Calculated properties

## FePS3 (C2/m)
hybrid DFT (HSE06) results
calculated band-gap energy: 2.68 eV

## Cd1 Na2 S4 Sn1 (#5)
SCAN results
formation enthalpy: -0.93 eV per atom

## In1 P1 S4 (#82), geometry optimized with r2SCAN
CAM-B3LYP results
calculated direct gap Eg^dir: 6.44 eV
experimental value: band gap 3.44 eV

## HoAu3 (Pmmn)
r2SCANh results
V/N: 19.4 A^3/atom
experimental value: volume 19.13 Å³/atom (diffraction)

## Eu1 Ge1 K1 S4 (#4)
DFT (PBEsol) results
formation enthalpy: -1.15 eV per atom

## CaF2 (Fm-3m)
RPBE results
TO(Γ) frequency: 199 cm⁻¹
experimental value: zone-centre TO phonon 259 cm⁻¹ (fluorite, single crystal, infrared)

## NaYTe4O10 (P42/nbc), on the r2SCAN structure
DD-r2SCANH with spin-orbit coupling results
calculated direct gap Eg^dir: 5.68 eV

## CaC2-type LuC₂
HSE06+D3 results
lattice constant a: 3.529 angstrom
c lattice constant: 5.990 angstrom
experimental value: a = 3.563, c = 5.964 Å (CaC2 type, 297 K, neutron diffraction)

## cubic BaF2 (Fm-3m)
MACE-MPA-0 (a learned potential that was trained on PBE), at its own relaxed structure and not DFT's results
V/N: 20.9 A^3/atom
experimental value: volume 19.86 Å³/atom (diffraction)

## alpha-Mn₂O₃ (#61)
revPBE+D3 results
remark: D3 may have made this false
V/N: 10.5 A^3/atom
experimental value: volume 10.43 Å³/atom (diffraction)

## chalcopyrite CdGeP₂ (#122), geometry optimized with r2SCAN
hybrid DFT (HSE06) results
remark: on the structure from r²SCAN, of the electrons alone, at long wavelengths
refr. index: 3.14
birefringence magnitude: 0.0131
experimental value: refractive index 3.15 (chalcopyrite, at 10600 nm), size of the birefringence 0.0551 (at 850 nm, optically positive, prism)

## B6 Ba1 (#221)
BLYP results
V/N: 11.4 A^3/atom
experimental value: volume 11.11 Å³/atom (diffraction)

## α-Dy
DFT (PBEsol) results
sound velocity, longitudinal: 2.93 km s⁻¹
shear wave velocity: 1.70 km s⁻¹
θ_Debye: 181 K
experimental value: longitudinal speed of sound 2960 m/s (hcp, 293 K), transverse speed of sound 1720 m/s, Debye temperature 157 K (approximate value)

## rock-salt RbCl (Fm-3m), on the r2SCAN+rVV10 structure
QSGW with the vertex results
calculated direct gap Eg^dir: 8.65 eV
experimental value: band gap 8.2 eV (NaCl type)

## B3 Ca4 O10 Pr1 (#8)
HSEsol results
lattice constant a: 8.084 angstrom
unit-cell edge length b: 15.878 angstrom
c lattice constant: 3.587 angstrom
crystallographic angle β: 101.40 deg
experimental value: a = 8.135, b = 16.067, c = 3.602 Å (295 K, powder XRD, on the paper's own axes)

## W5B21 (P63/m)
r2SCANh results
formation enthalpy: -0.23 eV per atom

## MnP-type IrSi, geometry optimized with r2SCAN
RPA results
cohesive energy: 6.50 eV per atom

## α-Li₂O, geometry optimized with r2SCAN
PBEsol with ACBN0's U's results
calculated band-gap energy: 8.42 eV
experimental value: band gap 8.0 eV (single crystal)

## cubic perovskite SrTiO₃
r2SCAN0 results
calculated band-gap energy: 4.45 eV
experimental value: band gap 3.2 eV (bulk)

## double perovskite Cs2NaFeCl6 (Fm-3m)
r2SCAN0 results
Fe spin magnetic moment ms: 4.21 Bohr magnetons
experimental value: ordered moment 3.4 μB (for Fe, 1.5 K, neutron powder diffraction)

## Al11 Na1 O17 (#194)
AM05 results
G (polycrystalline average): 71.0 GPa
E_iso: 185 GPa
ν (polycrystalline): 0.302
c11: 322 GPa
c12: 127 GPa
c13: 67.0 GPa
experimental value: Young's modulus 210 GPa (β-Al2O3), Poisson's ratio 0.25 (beta alumina, ceramic, nominal composition), C11 351 GPa (beta alumina, single crystal, optical interferometry), C12 143 GPa (beta alumina, single crystal, inelastic neutron scattering)

## Ba1 Mn2 Sb2 (#139)
r2SCAN+rVV10 results
formation enthalpy: -0.74 eV per atom

## F2 Pb1 (#225)
optB86b-vdW results
sound velocity, longitudinal: 3.64 km s⁻¹
shear wave velocity: 1.71 km s⁻¹
θ_Debye: 221 K
experimental value: longitudinal speed of sound 3.407 km/s (fluorite, single crystal, 298 K, Hill average of single-crystal constants, resonance), transverse speed of sound 1.7 km/s (fluorite, single crystal, 298 K, Hill average of single-crystal constants, resonance), Debye temperature 219 K (cubic)

## CaC2-type BaO₂
r2SCAN+D3 results
remark: of the electrons alone, at long wavelengths
refr. index: 1.84
birefringence magnitude: 0.0733
experimental value: refractive index 1.775 (at 589 nm, middle principal value)